Computed values

We ran DFT (r2SCAN) on a (010) film of Cs2HOCl (about 9 Å thick (on the ordered crystal's own axes)) and found that its EA is 0.81 eV.

We ran DFT (r2SCAN) on a (100)-oriented tetragonal Rb2NbO3F surface [I4mm, No. 107] (6.0 Å film) and found that its surface formation energy is 0.74 J/m^2.

When a freestanding sheet of tetragonal OsO2Cl2 [I4/mmm, No. 139] (1 layer) is calculated with r²SCAN+D3(BJ)-ATM (remark: doubtful), the DOS near E_F (about ±0.2 eV) is 0.601 states/eV per atom, the spin polarization near the Fermi level is -47.48 % and the max. atomic spin moment m_s is 0.428 Bohr magnetons.

We ran DFT (r2SCAN) on orthorhombic MgIrO4 [Pnc2, No. 30] and found that its a-axis length is 5.168 Å, its unit cell dimension b is 4.455 Å and its length of lattice vector c is 5.510 Å.

When a (110)-oriented monoclinic Au2Ag7Ga2 surface [C2/m, No. 12] (13.9 Å film) is calculated with DFT (r2SCAN), the electron work function is 4.31 eV.

We ran SevenNet-0 (machine-learned potential) on a (001)-oriented tetragonal IrNi surface [I4_1/amd, No. 141] (9.3 Å film) and found that its surface formation energy is 2.40 J/m^2.

We ran hybrid DFT (HSE06) on a (100)-oriented monoclinic Zr4Zn2S surface [C2/m, No. 12] (4.4 Å film) and found that its DOS near E_F (about ±0.2 eV) is 0.717 states/eV per atom.

We ran DFT-PBEsol on a (11-20)-oriented rhombohedral Rh2Co5 surface [R-3m, No. 166] (6.4 Å film) and found that its surface formation energy is 2.65 J/m^2.

When tetragonal Co3Pt [I4/mmm, No. 139] is calculated with SOGGA11, the DOS near E_F (about ±0.4 eV) is 1.274 states/eV per atom, the spin polarization near the Fermi level is -57.46 % and the max. atomic spin moment m_s is 1.766 Bohr magnetons.

We ran hybrid DFT (HSE06) on tetragonal Nb2MnPd [P4/mmm, No. 123] and found that its DOS near E_F (about ±0.2 eV) is 0.313 states/eV per atom and its average Fermi velocity is 6.012 10⁵ m/s.

We ran PET-OMat-S (machine-learned potential) on a (001)-oriented orthorhombic Au5Ag6Cu surface [Immm, No. 71] (18.1 Å film) and found that its surface formation energy is 0.82 J/m^2.

When a (110)-oriented tetragonal HfZr4Ag surface [P4/mmm, No. 123] (8.8 Å film) is calculated with hybrid DFT (HSE06) (remark: doubtful: it includes the strain energy of another functional's geometry), the surface formation energy is 1.66 J/m^2.

When a (11-20)-oriented rhombohedral ordered YTe0.5S0.5 surface [R3m, No. 160] (5.9 Å film) is calculated with WC, the electron work function is 3.27 eV.

We ran optPBE-vdW on neutral argon in an interstitial position in orthorhombic Ba3Ga2Si2 [Immm, No. 71] (35-atom cell) and found that its DOS near E_F (about ±0.4 eV) is 0.456 states/eV per atom.

When Al4As3P [Pm-3m] is calculated with DFT (LDA), the formation energy is -0.27 eV per atom.

When a (100)-oriented tetragonal Rb3O4F surface [I4/mmm, No. 139] (8.1 Å film) is calculated with DFT (LDA), the DOS near E_F (about ±0.2 eV) is 1.513 states/eV per atom.

We ran DFT (r2SCAN) on SrMg2InGe [I4mm] and found that its mean atomic volume is 25.5 Å³/atom.

We ran PBEsol+DMFT on bismuth-site vanadium in rhombohedral perovskite BiAlO3 (1 in 8) and found that its maximum PM-phase persistent d-shell moment is 1.987 Bohr magnetons and its maximum instantaneous local moment of a d shell is 2.159 Bohr magnetons.

When a neutral indium monovacancy (4-fold site) in tetragonal RbIn4 [I4/mmm, No. 139] (25-atom cell) is calculated with GAM, the DOS near E_F (about ±0.4 eV) is 0.406 states/eV per atom.

We ran mBEEF on vanadium-site tungsten in L12 VCo3 (1 in 8) and found that its DOS near E_F (about ±0.4 eV) is 0.688 states/eV per atom.

We ran DFT-PBEsol on cubic ErNi4Cd [F-43m, No. 216] and found that its spin polarization near the Fermi level is -51.49 % and its max. atomic spin moment m_s is 2.631 Bohr magnetons.

We ran hybrid DFT (HSE06) on CaNb2O6 [C2/m] and found that its formation energy is -2.97 eV per atom. Measurements on CaNb2O6 (Pbcn) find a formation enthalpy of -2664 kJ/mol (powder, 298.15 K).

We ran DFT (LDA) on a neutral hafnium monovacancy in rhombohedral HfSeH2 [R3m, No. 160] (32-atom cell) (remark: doubtful) and found that its total spin magnetic moment of the cell is 0.444 Bohr magnetons and its max. atomic spin moment m_s is 0.133 Bohr magnetons.

When a (11-20)-oriented rhombohedral LaAg2Zn surface [R-3m, No. 166] (6.9 Å film) is calculated with optPBE-vdW (remark: doubtful: it includes the strain energy of another functional's geometry), the surface formation energy is 0.91 J/m^2.